| crystal | symmetry | system | theory | remark | result | experiment |
|---|---|---|---|---|---|---|
| orthorhombic KLiBa$_{2}$Th$_{4}$N$_{3}$F$_{13}$ | Cmmm | - | r2SCAN+rVV10 | - | total magnetic moment per atom 0.00 μ_B/atom | - |
| tetragonal TaSiTe | P4/nmm | - | r²SCAN | - | crystal density 8.59 g cm⁻³; formation energy with respect to competing phases 59 meV atom⁻¹; cohesion energy 5.39 eV/atom; D(E$_{F}$) 0.38 per eV per atom | - |
| orthorhombic CsWS$_{3}$ | Immm | - | HSE06 | - | calculated min. direct gap 2.49 eV | - |
| tetragonal Cu$_{2}$AlBTe$_{4}$ | I$\bar{4}$ | - | r²SCAN | - | mean atomic volume 24.5 A^3/atom | - |
| orthorhombic SrLaNiCu$_{2}$ | Cmcm | - | r²SCAN | - | E$_{f}$ -0.10 eV/atom | - |
| Cu2GaAlSe4 | I-4 | - | r²SCAN | - | crystal density 5.17 g cm⁻³; formation energy with respect to competing phases 1 meV atom⁻¹; cohesion energy 3.71 eV/atom | - |
| triclinic Sr$_{5}$Sc$_{12}$TeSe$_{24}$ | P1 | - | HSEsol | - | mean atomic volume 26.7 A^3/atom | - |
| rhombohedral BaNi$_{2}$V$_{2}$O$_{8}$ (01$\bar{1}$2) | R$\bar{3}$ | - | r2SCAN+U | - | surface energy per unit area 0.73 J/m² | - |
| cubic Sc$_{2}$AgGa (211) | Fm$\bar{3}$m | - | r²SCAN | - | surface energy per unit area 1.43 J/m² | - |
| ZrTaBC | Cmcm | (010) surface, slab: large | BEEF-vdW, on RPBE's structures | - | CO adsorption energy (BEEF-vdW) -1.56 eV | - |
| tetragonal Sr$_{3}$ZrO$_{5}$ (001) | P4/mbm | - | r2SCAN+rVV10 | - | surface energy per unit area 0.90 J/m² | - |
| hexagonal Li$_{3}$Ca$_{2}$Rh$_{9}$As$_{7}$ | P$\bar{6}$ | - | r2SCAN+rVV10 | - | crystal density 7.79 g cm⁻³; formation energy with respect to competing phases 12 meV atom⁻¹; cohesion energy 4.73 eV/atom; D(E$_{F}$) 0.46 per eV per atom | - |
| Zr4TiN | C2/m | - | r²SCAN | - | E$_{f}$ -0.67 eV/atom | - |
| triclinic CaCdMn$_{11}$Al$_{7}$Si$_{11}$O$_{44}$(AsO$_{4}$) | P1 | - | r2SCAN+U | - | mean atomic volume 10.1 A^3/atom | - |
| Eu3GaO | Imma | - | r²SCAN | - | E$_{f}$ -1.47 eV/atom | - |
| CdI2-type ZrTe$_{2}$ | - | - | r2SCAN+D4 | - | E$_{f}$ -1.06 eV/atom | formation enthalpy = -294.1 kJ/mol (powder, 298.15 K, fluorine combustion calorimetry) |
| monoclinic KHf$_{4}$Ta$_{2}$N$_{9}$ | C2/m | - | r²SCAN | - | modulus of elasticity in shear 41 GPa; elastic modulus (E) 104 GPa | - |
| triclinic IrZn$_{16}$Ge$_{8}$Si$_{8}$As$_{31}$ | P1 | - | r2SCANh | - | E$_{f}$ -0.25 eV/atom | - |
| crednerite CuMnO$_{2}$ | - | - | HSE06 | - | calculated electronic band gap 2.03 eV | - |
| hexagonal Li$_{2}$CuGe (0001) | P6$_{3}$/mmc | slab: large | RPBE | - | RPBE-calculated hydrogen adsorption energy ΔE_H* 0.01 eV; DFT-RPBE CO adsorption energy -0.29 eV; relative adsorption energy E$_{ad}$(H) − E$_{ad}$(CO) at the RPBE level 0.31 eV | - |
| monoclinic La$_{2}$Mo$_{3}$O$_{12}$ (11$\bar{2}$) | C2/c | - | r²SCAN | - | surface energy per unit area 0.54 J/m² | - |
| Ca16La7BeSb8O48 | P1 | - | r2SCANh | - | crystal density 5.09 g cm⁻³; formation energy with respect to competing phases 86 meV atom⁻¹ | - |
| rhombohedral Co$_{3}$Sb$_{4}$O$_{6}$F$_{6}$ | R3 | - | r2SCAN+U | - | mean atomic volume 14.4 A^3/atom | Co3Sb4O6F6 (I-43m): volume = 14.38 Å³/atom (293 K, diffraction) |
| MoSeCl | F-43m | - | r2SCAN+rVV10 | - | bulk modulus B$_{0}$ 69 GPa | - |
| CaLaCu4 | Imm2 | - | r²SCAN | - | crystal density 6.29 g cm⁻³; formation energy with respect to competing phases 16 meV atom⁻¹; cohesion energy 3.74 eV/atom; D(E$_{F}$) 0.54 per eV per atom | - |
| Al4Cr10O21 | R3 | - | HSE06 | the magnetic order is undecided | largest atom-resolved magnetic moment 2.41 μB; saturation magnetisation μ_0M_s 0.00 T; E(lowest non-FM order) − E(FM) -58 meV per magnetic atom | - |
| rhombohedral SrLa$_{2}$SnF$_{4}$ | R$\bar{3}$m | - | a learned potential, on slabs that it relaxed and DFT didn't | - | average surface energy of the equilibrium crystal shape from slabs relaxed with a machine-learned potential rather than DFT 0.53 J/m²; fractional contribution of the dominant facet family to the Wulff surface area, using MLFF-relaxed rather than DFT-relaxed slabs 72 %; flatness of the Wulff construction from slabs optimized with a machine-learned interatomic potential and not with DFT 1.01; elongation of the Wulff construction from slabs optimized with a machine learning interatomic potential but not with DFT 1; Wulff shape sphericity (MLIP-relaxed slabs, no DFT relaxation) 0.88 | - |
| monoclinic SnSi$_{2}$O$_{5}$ (010) | P2$_{1}$/c | - | r²SCAN | - | surface energy per unit area 0.28 J/m² | - |
| orthorhombic K$_{2}$CuVSe$_{4}$ | Fddd | neutral missing Cu atom, Cu-rich | r2SCAN+rVV10 | - | E$_{f}$ 1.28 eV | - |
| Ge2Si11 | Pnma | - | the study of doping limits (r2SCAN, against HSE06's band edges) | - | p-type Fermi level limit above E$_{v}$ -0.98 eV; n-type doping limit below the conduction band minimum -0.67 eV | - |
| rhombohedral Ti$_{5}$C$_{3}$N | R3m | - | r²SCAN | the magnetic order is undecided | total magnetic moment per atom 0.12 μ_B/atom | - |
| tetragonal V$_{3}$W$_{13}$SnAs | P4mm | - | r²SCAN | - | E$_{f}$ 0.01 eV/atom | - |